Computed values

At the GGA-PBEsol level, the (110) surface of rock-salt YSb [Fm-3m] (6.5 Å film) shows a specific surface energy of 1.24 J m⁻².
At the HSE06@PBE level, the (010) surface of SrCa3O4 [C2/m] (5.2 Å film) shows an electron affinity of 1.59 eV.
At the r2SCAN0 level, the neutral point defect V(P) in BPS₄ (boron thiophosphate) [I222] (+2.4% biaxial strain in the (001) plane, 36-atom supercell) (remark: doubtful) shows a calculated widest band gap in the vicinity of the Fermi level of 1.626 eV. In experiments on undoped BPS4 (alloy, Ibam), the band gap is 3.3 eV (UV-vis-NIR spectroscopy).
At the HSE level, a (100)-oriented film of Ge1 N4 Si1 Sn1 (roughly 14 angstroms thick, using the ordered phase's crystallographic axes) (remark: doubtful: the gap is so narrow that the bands may be crossed or inverted) shows a calculated energy gap of 0.11 eV.
According to PBE+D3, the Al2 Si2 Sr1(112̄0) surface [P3̄m1] (slab thickness = 12.5 Å) has an ionisation energy of 3.53 eV.
According to PET-MAD-S 1.6 (machine-learned potential), the point defect Ga(Si) (site 1 of 2) in 4H-silicon carbide (1 of 16 replaced) has a substitution energy of 1.93 eV.
According to DFT-LDA, a (110)-oriented surface of LiAlH₄ (lithium aluminum hydride) [P4̄3m] (slab thickness = 8.5 Å) has an ionisation energy of 6.67 eV.
According to GGA-PBE, the Na1 Sn2(100) surface [Fmmm] (slab thickness = 7.0 Å) (remark: doubtful: it includes the strain energy of another functional's geometry) has a specific surface energy of 0.24 J m⁻².
According to SevenNet-l3i5 (machine-learned potential), the Al1 Cu2 Ga1 O4(112̄0) surface [P3̄m1] (slab thickness = 5.8 Å) has a specific surface energy of 0.92 J m⁻².
At the GGA-PBEsol level, the Co1 Pt1 Si2(010) surface [Pmc2₁] (slab thickness = 17.7 Å) shows an average nearest-neighbor distance ⟨dNN⟩ of 2.290 angstrom, a slab thickness between the outermost nuclei of 16.45 angstrom and a shortest interatomic distance d_min of 2.255 angstrom.
According to PBE+D3, the cubic rubidium borohydride(001) surface [F4̄3m] (slab thickness = 10.4 Å) has an ionisation energy of 6.55 eV.
According to GGA-PBEsol, the β-gallium oxide(100) surface (slab thickness = 6.0 Å) has a specific surface energy of 0.56 J m⁻².
According to optB88-vdW, the point defect Au(Pd) (site 2 of 3) in Pd4 Y3 [R3̄] (1 of 16 replaced) has a mean density of states in a window of roughly ±0.4 eV centred on EF of 0.556 states/eV per atom.
According to GGA-PBE, the rhombohedral antimony(112̄0) surface [R3̄m] (slab thickness = 8.8 Å) (remark: doubtful) has a mean density of states in a window of roughly ±0.2 eV centred on EF of 0.206 states/eV per atom.
At the GGA-PBEsol level, the (10-10) surface of CsRbCl2 [P-3m1] (12.0 Å film) shows an electron affinity of 1.75 eV.
At the GGA-PBE level, Cd substituting for Cu in LiCuBr2 [Pmn21] (12.5% Cd) (remark: doubtful) shows a net spin magnetic moment per cell of 0.926 μB.
According to GGA-PBE, In3 Sn1 [Cmmm] has a formation enthalpy of 0.01 eV atom⁻¹.
According to r²SCAN, La1 Na1 O6 Sn2 [I4̄2m] (remark: doubtful) has a hole effective mass (harmonic mean over directions) of 1.716 m0.
According to GGA-PBE, the anatase hafnium oxide(001) surface [I4₁/amd] (slab thickness = 7.8 Å) (remark: doubtful: it includes the strain energy of another functional's geometry) has a specific surface energy of 1.20 J m⁻².
At the MEAM (force field) level, the (100) surface of FeCoNi [C2/m] (18.1 Å film) shows a specific surface energy of 1.83 J m⁻².
According to DFT-LDA, C40 NbSi2 [P6222] (remark: doubtful: it includes the strain energy of another functional's geometry) has a formation enthalpy of -0.64 eV atom⁻¹. As measured, it has a formation enthalpy of -32.1 kcal/mol (298 K).
According to PBE+D3(BJ), a sheet of Bi4Sb2Se3Te6 [Cm] (2 layers) has a hole effective mass (harmonic mean over directions) of 0.252 m0.
At the GGA-PBE level, the (100) surface of Mg4PdZn [C2/m] (5.1 Å film) shows a specific surface energy of 0.71 J m⁻².
At the GGA-PBEsol level, the (010) surface of PdS2 [Pbca] (8.4 Å film) shows a specific surface energy of 0.64 J m⁻².